MgGa2O4 (magnesium gallium oxide) (Cmcm) (on the lattice of MgAl2O4) was studied in r2SCAN0, where its calculated E_g (direct) equals 7.535 eV.
BaTa2Se6 (P-31m) was studied in HSE12s, where its calculated E_g (direct) equals 1.778 eV, its hole conductivity effective mass (directional harmonic mean) equals 0.511 mₑ, its Voigt–Reuss–Hill shear modulus equals 10.27 GPa, its Hill-averaged Young's modulus equals 28.08 GPa, its elastic stiffness c11 equals 77.97 GPa and its elastic stiffness c12 equals 45.43 GPa.
Within HSE06, AlPS4 (aluminium thiophosphate) (I-4) (+0.5% biaxial strain in the (001) plane) is found to have a calculated E_g (direct) of 3.828 eV.
Within HSE06, CdZn4S4Te (R3m) is found to have a calculated E_g (direct) of 1.055 eV and a hole conductivity effective mass (directional harmonic mean) of 0.321 mₑ.
chalcopyrite CuGaSe2 (I-42d) (at 2 GPa) was studied in r2SCAN0, where its calculated E_g (direct) equals 2.374 eV. Measurements on CuGaSe2 (chalcopyrite, I-42d) at ambient pressure find a band gap of 1.73 eV (low temperature).
Within rVV10, Hf3Zr2S6Se4 (P3m1) is found to have a calculated E_g (direct) of 0.636 eV.
Within evGW0@r2SCAN, PdHgF6 (R-3) (on the lattice of NiHgF6) is found to have a calculated E_g (direct) of 4.757 eV.
Ga3AlAs3Sb (R3m) was studied in HSE06, where its calculated E_g (direct) equals 0.629 eV and its hole conductivity effective mass (directional harmonic mean) equals 0.154 mₑ.
RbCu3SSe (P3m1) (on the lattice of CsCu3SSe) was studied in HSE03, where its calculated E_g (direct) equals 2.749 eV.
1T-hafnium(IV) sulfide (P-3m1) (+1.5% biaxial strain in the (0001) plane, other dimensions held) was studied in B3PW91, where its calculated E_g (direct) equals 3.157 eV.
WMo3Se4Te4 (P3m1) (+3.38% shear strain between [1-100] and [11-20]) was studied in HSE06+D3(BJ), where its calculated E_g (direct) equals 0.784 eV.
PbSi4C3Ge2 (Cm) was studied in HSE06 (remark: doubtful), where its calculated E_g (direct) equals 0.383 eV.
Within HISS, CsRbSn2O3 (R-3m) (-2.4% biaxial strain in the (10-10) plane, other dimensions held) is found to have a calculated E_g (direct) of 1.847 eV, a strain-induced change in total energy of 6.167 meV/atom and a ⟨σ_∥⟩ (tension positive) of -1.768 GPa.
In4AlP3Sb2 (Imm2) (on the lattice of In4AlAs3Sb2) was studied in HSE06, where its calculated E_g (direct) equals 0.398 eV.
PbCd3Se2S2 (C2) (+4.5% shear strain between [001] and [010]) was studied in HSE06, where its calculated E_g (direct) equals 2.684 eV.
Within HSE06, BaNbBiO6 (P312) is found to have a calculated E_g (direct) of 2.981 eV, a Voigt–Reuss–Hill shear modulus of 32.39 GPa, a Hill-averaged Young's modulus of 85.95 GPa, an elastic stiffness c11 of 182.2 GPa, an elastic stiffness c12 of 103.6 GPa and an elastic stiffness c13 of 44.10 GPa.
Within LDA, BNbO4 (F-43m) (+2% biaxial strain in the (001) plane) is found to have a calculated E_g (direct) of 4.319 eV.
CsKZrF6 (P312) was studied in SCAN0, where its calculated E_g (direct) equals 10.08 eV.
Ga2Al3P2Sb3 (R3m) (at 1.5 GPa) was studied in DD-RSH-CAM, where its calculated E_g (direct) equals 0.962 eV.
Cd2Zr3O8 (C2/m) (-2.4% uniaxial strain along [001]) was studied in HISS+SOC, where its calculated E_g (direct) equals 5.959 eV.
Zn4AlGa3O10 (Fmm2) was studied in HSE06, where its calculated E_g (direct) equals 2.422 eV.
monoclinic copper germanium sulphide (Cc) (-1.5% biaxial strain in the (001) plane) was studied in HISS, where its calculated E_g (direct) equals 2.017 eV, its strain-induced change in total energy equals 4.359 meV/atom and its ⟨σ_∥⟩ (tension positive) equals -2.561 GPa. As measured, unstrained Cu2GeS3 (Cc) has a band gap of 1.65 eV (powder, 295 K, quantum-efficiency edge).
Within evGW0@r2SCAN, Ba2NF (R-3m) (at 8 GPa) is found to have a calculated E_g (direct) of 1.635 eV.
Li2CdSiSe2Te2 (Fmm2) was studied in LDA, where its calculated E_g (direct) equals 0.888 eV.
Within LDA, KNaNb2O6 (NKN) (Pm) (-2.25% biaxial strain in the (001) plane) is found to have a calculated E_g (direct) of 2.601 eV.
Within vdW-DF-cx, Ag2ScBO4 (I-4) (+1.2% shear strain between [100] and [001]) is found to have a calculated E_g (direct) of 1.355 eV.
CsIF6 (cesium hexafluoroiodate(V)) (R-3) (+2% biaxial strain in the (10-10) plane) was studied in HSE06, where its calculated E_g (direct) equals 5.295 eV.
Within rev-vdW-DF2, CaBi2S4 (R-3m) is found to have a calculated E_g (direct) of 1.069 eV.
Within HSE12s, HgIn4As4S (R3m) is found to have a calculated E_g (direct) of 0.401 eV.
BaSrPb (F-43m) was studied in HSE06, where its calculated E_g (direct) equals 0.683 eV and its hole conductivity effective mass (directional harmonic mean) equals 0.511 mₑ.
In5P2As3 (Cm) was studied in HSE06, where its calculated E_g (direct) equals 0.756 eV. As measured, In5P2As3 (alloy, F-43m) has a band gap of 0.79 eV (film, 77 K, photoluminescence).
Within HSE06+D3(BJ), Sn3SeS5 (R3) (-2.25% uniaxial strain along [11-20]) is found to have a calculated E_g (direct) of 2.092 eV, a strain-induced change in total energy of 4.611 meV/atom and a uniaxial stress (+ tensile, − compressive) of -2.956 GPa.